Calculated properties

Crystal & Space group & Case & lab value & Method & Remark & Volume [Å³/atom] \\
\hline
In8B2AsPSb8 & C222 & - & - & MACE-MPA-0 (machine-learned potential) & - & 30.5 \\
Ag5Li3 & P4/mmm & - & - & PBEsol & - & 16.9 \\
Ta5WCo4 & P4/mmm & - & - & r2SCAN+rVV10 & - & 14.4 \\
TaMoCo4Al2 & P4/mmm & (001)-plane biaxial strain: -0.75% & - & EAM (force field) & - & 13.7 \\
Sb4S3Se2Te & P3m1 & - & - & LDA & - & 25.5 \\
TiRu4Al3 & Cmcm & - & - & MACE-MPA-0 (machine-learned potential) & - & 13.9 \\
Ta2MoWSi2C6 & Cm & (001)-plane biaxial strain: +1.2% & - & SevenNet-l3i5 (machine-learned potential) & - & 13.0 \\
Y2FeAu & P4/mmm & (001)-plane biaxial strain: -0.75% & - & r²SCAN & doubtful & 21.8 \\
ZrTiTe4 & P2/m & +1% strain applied along the [001] axis & - & LDA & - & 26.9 \\
Li2SrGeSe4 & I-42m & at 0.5 GPa & - & LDA & - & 22.4 \\
Nb3Mo13 & Amm2 & at 5 GPa & - & PBEsol & - & 15.4 \\
KTaI6 & C2/m & - & - & HSE06+D3 & - & 44.0 \\
Co3NiAl6 & Amm2 & - & - & PET-OMat-S (machine-learned potential) & - & 12.5 \\
Sn6CO2 & P-31m & - & - & PET-MAD-S 1.6 (machine-learned potential) & doubtful: it relaxed to a cell whose proportions differ from the given one's by over 8% & 20.0 \\
CaCo2As2 & I4/mmm & - & - & r²SCAN & - & 16.2 \\
Al4InGaP4As2 & Cm & +1.5% strain applied along the [001] axis & - & r²SCAN & - & 22.2 \\
SrMoW5S8 & P1 & at p = 15 GPa & - & r²SCAN & - & 16.7 \\
Ti3Al & Pm-3n & - & Ti3Al (P63/mmc): volume 16.72 Å³/atom (300 K, diffraction) & PBEsol & - & 16.2 \\
Sn2SeTe & Pmn21 & +1.6% uniaxial strain along [100] & - & r2SCAN+rVV10 & - & 30.1 \\
Mo3Al4 & I4/mmm & - & - & SOGGA & - & 15.0 \\
MoTlOF2 & P4/mmm & - & - & vdW-DF-cx & doubtful & 14.5 \\
In7GaSe4S4 & P3m1 & (0001)-plane biaxial strain: +3% & - & rev-vdW-DF2 & - & 28.7 \\
Ni3PdTe8 & C2/m & - & - & MACE-MPA-0 (machine-learned potential) & - & 24.0 \\
TiNi4Zn2Ge & P4/mmm & P4/mmm order with 100% unlike pairs & - & r2SCAN+rVV10 & - & 12.0 \\
Ag3Al5 & Cm & +2% biaxial strain in the (001) plane & - & PBEsol & - & 16.5 \\
Hf2TiPd2Ni2Sb4 & Pm & at 16 GPa & - & PBEsol & - & 16.8 \\
VWIn & P3m1 & - & - & LDA & - & 15.8 \\
Sr3PtIn3Sn2 & P-62m & +1% strain applied along the [0001] axis & - & PBEsol & - & 27.0 \\
LaBiIn2O6 & Pmn21 & (010)-plane biaxial strain: +1% & - & PET-OMAD-S (machine-learned potential) & - & 14.1 \\
CoAgInBi & Pmn21 & -1.5% strain applied along the [100] axis & - & LDA & - & 19.4 \\
half-Heusler ErNiSb & - & (110)-plane biaxial strain: +2% & unstrained ErNiSb (F-43m): volume 20.55 Å³/atom (diffraction) & MACE-MPA-0 (machine-learned potential) & - & 21.7 \\
CsK2TlCl4 & P2/m & (010)-plane biaxial strain: +0.5% & - & LDA & - & 30.8 \\